Simulation summary

Formula & Space group & System & Functional & Remark & Enthalpy of formation [eV per atom] & experiment \\
\hline
TiBr3Cl & C2, monoclinic & - & PBE+D3(BJ) & - & -1.46 & - \\
RbCd3HgAs3 & Pmm2 & - & MACE-MPA-0 (machine-learned potential) & - & -0.18 & - \\
ScGa3Al2N6 & P3m1, trigonal & - & PET-OMat-S (machine-learned potential) & - & -0.98 & - \\
ordered InAs0.6Sb0.4 & Cm, monoclinic & - & PET-MAD-S 1.6 (machine-learned potential) & - & -0.31 & - \\
ordered Ta0.5Nb0.5N & Imm2, orthorhombic & - & PBEsol & - & -1.38 & - \\
ordered In0.5Ga0.5S & P3m1, trigonal & - & PBE+D2 & doubtful: it includes the strain energy of another functional's geometry & -0.51 & - \\
1T'-molybdenum ditelluride & - & - & LDA & doubtful: it includes the strain energy of another functional's geometry & -0.27 & formation enthalpy -84 kJ/mol (powder, 298.15 K, quoted from O'Hare and Hope) \\
Hf2ZrTi2N5 & R-3m, rhombohedral & - & PET-OMat-S (machine-learned potential) & - & -1.77 & - \\
TaVN2 & Amm2, orthorhombic & - & r2SCAN+rVV10 & doubtful: it includes the strain energy of another functional's geometry & -1.40 & - \\
ordered Al0.25In0.75As & P-43m, cubic & - & PBE & - & -0.29 & - \\
SnSi2Ge3 & I-4m2, tetragonal & - & LDA & doubtful: it includes the strain energy of another functional's geometry & 0.10 & - \\
YCBr & C2/m, monoclinic & atomically thin sheet, number of layers: 1 & SevenNet-l3i5 (machine-learned potential) & doubtful: it includes the strain energy of another functional's geometry & -1.18 & - \\
m-hafnia & - & - & r²SCAN & - & -3.80 & formation enthalpy -1113 kJ/mol (monoclinic, 298 K) \\
Cs4Ba3Na5 & Amm2 & - & PBEsol & - & 0.04 & - \\
NaSr2O6Cl & Fm-3m & - & r²SCAN & doubtful: it includes the strain energy of another functional's geometry & -1.41 & - \\
CoAuSi2 & Pmn21, orthorhombic & - & SevenNet-0 (machine-learned potential) & doubtful: it relaxed to a cell whose proportions differ from the given one's by over 8% & -0.16 & - \\
YScNb2O8 & P2, monoclinic & - & PBE & - & -3.10 & - \\
WMoTe4 & Cm & - & r2SCAN+D3(BJ) & - & -0.19 & - \\
CdMg3SeTeS2 & Pmm2 & - & PBEsol & - & -1.01 & - \\
niobium tetratelluride & P4/mcc, tetragonal & - & PBE & - & -0.33 & - \\
Bi2Sb4Se9 & - & sheet & PET-OMAD-S (machine-learned potential) & - & -0.28 & - \\
orthorhombic dimolybdenum carbide & - & - & PBE & doubtful: it includes the strain energy of another functional's geometry & -0.19 & formation enthalpy -52.3 kJ/mol (orthorhombic, 298 K) \\
Hf3S4Se2 & C2/m, monoclinic & atomically thin sheet, number of layers: 1 & rev-vdW-DF2 & doubtful: it includes the strain energy of another functional's geometry & -1.58 & - \\
ordered InTe0.5Se0.5 & R3m, rhombohedral & atomically thin sheet, number of layers: 1 & PET-OMAD-S+D3(BJ) (machine-learned potential) & - & -0.19 & - \\
PdSn4 & Ccce, orthorhombic & - & PBE & doubtful: it includes the strain energy of another functional's geometry & -0.22 & formation enthalpy -135 kJ/mol \\
In5GaP5Sb & P3m1, trigonal & - & PBE & - & -0.19 & - \\
CdZn5Se5Te & Cm, monoclinic & - & r²SCAN & - & -0.77 & - \\
Hf3MoW2N6 & P-62m, hexagonal & - & r²SCAN & - & -0.98 & - \\
tin diselenide & Fd-3m, cubic & - & SCAN & doubtful: it includes the strain energy of another functional's geometry & -0.35 & SnSe2 (P-3m1): formation enthalpy -121.34 kJ/mol \\
Si4SeS7 & - & sheet & PBE & - & -0.64 & - \\
Au2Cu & P-3m1 & - & LDA & doubtful: it includes the strain energy of another functional's geometry & 0.01 & - \\
WRuP2 & Pmn21 & - & PET-MAD-S 1.6 (machine-learned potential) & - & -0.42 & - \\